* TaSn [Cmmm]: PET-MAD-S 1.6 (machine-learned potential) volume 23.0 A^3/atom
* ilmenite-type NaNbO3 [R-3]: r2SCAN volume 12.8 A^3/atom [experimental value: volume 12.83 Å³/atom (diffraction)]